DFT results

With r2SCAN meta-GGA, we obtain for Al substituting for Ge in CoNiGe4 (space group Fmmm) (1 in 16) an energy of substitution of -0.8 eV.
Calculations on monoclinic Li3Ag4Au4 (space group Cm) with PET-OMAD-S (machine-learned potential) yield a K0 of 94 GPa.
With r2SCAN meta-GGA, we obtain for NdRh2Ge2 (space group I4/mmm) a magnetization M of 0.7 Bohr magnetons per atom. In experiments on NdRh2Ge2 (I4/mmm), the saturation moment per atom is 0.518 μB (in a saturating field, 4.2 K, extraction magnetometry).
With DFT (PBEsol), we obtain for a neutral Zr vacancy in ZrNi2Cu (space group I4/mmm) (32-atom cell, from the pure elements) an E_form of 3.6 eV.
Calculations on the (100) surface of AmOCl (space group P4/nmm) (5.9 Å film) with PBEsol+U yield an ionization potential (IP) of 4.7 eV.
Calculations on MgHfN2 (space group Fdd2) with DFT (PBEsol) (remark: doubtful: it relaxed to a cell whose proportions differ from the given one's by over 8%) yield an onset energy of strong light absorption (abs. coeff. 10/μm) of 3.505 eV, a R at 589 nm of 20.53 %, a real refractive index (589 nm) of 2.657, an extinction coefficient at 589 nm of 0.000, a real refractive index (193 nm) of 2.322 and an extinction coefficient at 193 nm of 2.358.
Calculations on the (100) facet of tetragonal Cs2YbCl4 (space group I4/mmm) (5.3 Å film) with MACE-MPA-0 (machine-learned potential) yield a surface formation energy of 0.2 J/m^2.
Calculations on a neutral Lu antisite on the Ra site (Lu_Ra) in cubic Ra2LuMoO6 (space group Fm-3m) (40-atom cell, from the pure elements) with HSE06 hybrid DFT (remark: doubtful: it includes the strain energy of another functional's geometry) yield an E_form of 2.0 eV.
With DFT (PBEsol), we obtain for hexagonal IrZnGa (space group P-62m) an average volume per atom of 14 Å³ per atom.
With MACE-MPA-0 (machine-learned potential), we obtain for CsNa2TaSeS3 (space group Cm) an average volume per atom of 32 Å³ per atom.
Calculations on the (110) facet of tetragonal MgIr4 (space group I4/m) (8.6 Å film) with HSE06 hybrid DFT yield a theoretical band-gap energy of 0.0 eV.
Calculations on the (10-10) facet of trigonal La2Pd6Al (space group P-3m1) (14.9 Å film) with r2SCAN meta-GGA yield an average nearest-neighbor distance of 2.580 Å, a slab thickness between the outermost nuclei of 13.24 Å and a minimum interatomic distance of 2.431 Å.